{"compound": "LiOH", "space_group": "P4/nmm", "system": "Mn substituting for Li, 1 in 16", "method": "rev-vdW-DF2", "unit-cell edge length a [Å]": 3.543, "cell length c [Å]": 4.361, "mean dopant-site bond length (CN = 4) [Å]": 2.153, "per-atom volume change ΔV/V0 [%]": 2.917}
{"compound": "trigonal In2PAs", "space_group": "P3m1", "method": "PBE", "unit-cell edge length a [Å]": 4.284, "cell length c [Å]": 7.043}
{"compound": "rhombohedral CuInSe2", "space_group": "R3m", "method": "PBEsol", "unit-cell edge length a [Å]": 4.075, "cell length c [Å]": 19.99}
{"compound": "rock-salt HfC", "space_group": "Fm-3m", "system": "Nb substituting for Hf, 25% Nb", "method": "LDA", "unit-cell edge length a [Å]": 4.537, "mean dopant-site bond length (CN = 6) [Å]": 2.269, "per-atom volume change ΔV/V0 [%]": -2.659}
{"compound": "SnGeO4", "space_group": "Cmmm", "system": "Cl substituting for O (next to 1 Ge and 2 Sn), 1 in 16", "method": "PBEsol", "unit-cell edge length a [Å]": 6.782, "b lattice parameter [Å]": 6.577, "cell length c [Å]": 3.114, "mean dopant-site bond length (CN = 3) [Å]": 2.362, "per-atom volume change ΔV/V0 [%]": 7.228}
{"compound": "MgAl2", "space_group": "Cmcm", "system": "Cd substituting for Al (next to 6 Al and 6 Mg), 1 in 24", "method": "PBE", "unit-cell edge length a [Å]": 4.143, "b lattice parameter [Å]": 12.65, "cell length c [Å]": 4.248, "mean dopant-site bond length (CN = 12) [Å]": 3.020, "per-atom volume change ΔV/V0 [%]": 1.025}
{"compound": "cubic CoP3", "space_group": "Im-3", "system": "cobalt-site zinc (Zn_Co), 25% Zn-doped", "method": "PBEsol", "unit-cell edge length a [Å]": 7.775, "mean dopant-site bond length (CN = 6) [Å]": 2.409, "per-atom volume change ΔV/V0 [%]": 5.430}
{"compound": "monoclinic Zn6S2Se3Te", "space_group": "Pm", "method": "r²SCAN", "unit-cell edge length a [Å]": 6.919, "b lattice parameter [Å]": 3.998, "cell length c [Å]": 9.777}
{"compound": "TiNbSi4", "space_group": "Pmma", "method": "PBEsol", "unit-cell edge length a [Å]": 3.568, "b lattice parameter [Å]": 3.520, "cell length c [Å]": 13.66, "ρ [g/cm^3]": 4.900, "mean nearest-neighbour distance [Å]": 2.499, "shortest interatomic distance [Å]": 2.400}
{"compound": "orthorhombic SnSiO4", "space_group": "C222_1", "method": "PBE", "unit-cell edge length a [Å]": 7.432, "b lattice parameter [Å]": 7.442, "cell length c [Å]": 7.571}
{"compound": "trigonal Al2Ni", "space_group": "P-3m1", "method": "PBEsol", "unit-cell edge length a [Å]": 2.779, "cell length c [Å]": 6.061, "ρ [g/cm^3]": 4.616, "mean nearest-neighbour distance [Å]": 2.453, "average distance from Ni to its 6 nearest neighbors [Å]": 2.453}
{"compound": "rhombohedral GaBP2", "space_group": "R3m", "method": "PBE", "unit-cell edge length a [Å]": 3.546, "cell length c [Å]": 17.74, "ρ [g/cm^3]": 3.673, "mean nearest-neighbour distance [Å]": 2.084, "average distance from B to its 4 nearest neighbors [Å]": 2.094}
{"compound": "orthorhombic TaWCN", "space_group": "Pmm2", "system": "tantalum-site niobium (Nb_Ta), 12.5% Nb-doped", "method": "r²SCAN", "unit-cell edge length a [Å]": 2.860, "b lattice parameter [Å]": 2.946, "cell length c [Å]": 5.082, "mean dopant-site bond length (CN = 6) [Å]": 2.244, "per-atom volume change ΔV/V0 [%]": 0.013}
{"compound": "cubic InN", "space_group": "F-43m", "method": "PBE", "unit-cell edge length a [Å]": 5.033, "measured": "a = 4.98 Å (3C, 298 K)"}
{"compound": "Ge2Si", "space_group": "Cm", "system": "Mn substituting for Si, 1 in 10", "method": "PBEsol", "unit-cell edge length a [Å]": 6.877, "b lattice parameter [Å]": 11.86, "cell length c [Å]": 3.984, "mean dopant-site bond length (CN = 4) [Å]": 2.402, "per-atom volume change ΔV/V0 [%]": 0.129}
{"compound": "zinc-blende GaN", "method": "PBEsol", "unit-cell edge length a [Å]": 4.499, "ρ [g/cm^3]": 6.107, "mean nearest-neighbour distance [Å]": 1.948, "average distance from Ga to its 4 nearest neighbors [Å]": 1.948, "measured": "a = 4.52 Å (cubic, 300 K), density = 6.095 g/cm³ (zincblende)"}
{"compound": "orthorhombic Pb3SSe2", "space_group": "Immm", "method": "r²SCAN", "unit-cell edge length a [Å]": 4.318, "b lattice parameter [Å]": 6.117, "cell length c [Å]": 12.96, "ρ [g/cm^3]": 7.873, "mean nearest-neighbour distance [Å]": 3.029, "shortest interatomic distance [Å]": 2.998}
{"compound": "gray antimony (Sb)", "method": "LDA", "unit-cell edge length a [Å]": 4.308, "cell length c [Å]": 10.97, "measured": "a = 4.308 Å (rhombohedral, hexagonal axes)"}
{"compound": "trigonal In2Ga2Se3Te", "space_group": "P3m1", "method": "PBE+D3(BJ)", "unit-cell edge length a [Å]": 3.969, "cell length c [Å]": 16.38}
{"compound": "MnTe2", "space_group": "Fd-3m", "method": "PBE", "unit-cell edge length a [Å]": 10.92, "ρ [g/cm^3]": 6.329, "mean nearest-neighbour distance [Å]": 2.691, "shortest interatomic distance [Å]": 2.691, "measured": "MnTe2 (Pa-3): density = 6.15 g/cm³ (from lattice constant)"}
{"compound": "trigonal CoCu", "space_group": "P-3m1", "method": "PBEsol", "unit-cell edge length a [Å]": 2.478, "cell length c [Å]": 8.174, "ρ [g/cm^3]": 9.359, "mean nearest-neighbour distance [Å]": 2.430, "shortest interatomic distance [Å]": 2.382}
{"compound": "rhombohedral Li2MgAg4Zn", "space_group": "R-3m", "method": "PBE", "unit-cell edge length a [Å]": 4.547, "cell length c [Å]": 22.30}
{"compound": "trigonal TiZr3SSe7", "space_group": "P3m1", "system": "selenium-site arsenic (As_Se) (site 5 of 7), substitution level 1/21", "method": "PBE+D3(BJ)", "unit-cell edge length a [Å]": 3.660, "cell length c [Å]": 23.59, "mean dopant-site bond length (CN = 3) [Å]": 2.672, "per-atom volume change ΔV/V0 [%]": -0.963}
{"compound": "trigonal GaAl2PAs2", "space_group": "P3m1", "method": "PBE", "unit-cell edge length a [Å]": 4.000, "cell length c [Å]": 9.806}
{"compound": "Mg3Zn2O5", "space_group": "R-3m", "system": "Ga substituting for Zn, 1 in 8", "method": "PBEsol", "unit-cell edge length a [Å]": 3.009, "cell length c [Å]": 36.81, "mean dopant-site bond length (CN = 6) [Å]": 2.067, "per-atom volume change ΔV/V0 [%]": 1.277}
{"compound": "NbWSe4", "space_group": "P-3m1", "method": "r2SCAN+rVV10", "unit-cell edge length a [Å]": 3.383, "cell length c [Å]": 26.06}
{"compound": "tetragonal Ni3Fe", "space_group": "I4/mmm", "system": "iron-site zinc (Zn_Fe), 20% Zn-doped", "method": "PBE", "unit-cell edge length a [Å]": 3.551, "cell length c [Å]": 7.083, "mean dopant-site bond length (CN = 12) [Å]": 2.531, "per-atom volume change ΔV/V0 [%]": 0.612}
{"compound": "CaAu5", "space_group": "F-43m", "method": "PBEsol", "unit-cell edge length a [Å]": 7.720, "measured": "a = 7.747 Å (powder)"}
{"compound": "In2CTe", "space_group": "R3m", "method": "PBE", "unit-cell edge length a [Å]": 4.013, "cell length c [Å]": 22.11}
{"compound": "monoclinic HfSn3S8", "space_group": "P2/m", "system": "sulfur-site arsenic (As_S) (site 2 of 4), 12.5% As-doped", "method": "PBE+D3(BJ)", "unit-cell edge length a [Å]": 6.390, "b lattice parameter [Å]": 3.597, "cell length c [Å]": 11.79, "mean dopant-site bond length (CN = 3) [Å]": 2.785, "per-atom volume change ΔV/V0 [%]": 0.862}
{"compound": "211 MAX phase Ti2AlC", "system": "titanium-site tantalum (Ta_Ti), substitution level 1/16", "method": "PBEsol", "unit-cell edge length a [Å]": 3.044, "cell length c [Å]": 13.62, "mean dopant-site bond length (CN = 3) [Å]": 2.124, "per-atom volume change ΔV/V0 [%]": 0.244}
{"compound": "monoclinic GaAlB2N4", "space_group": "Cm", "method": "PBEsol", "unit-cell edge length a [Å]": 10.51, "b lattice parameter [Å]": 2.827, "cell length c [Å]": 5.015}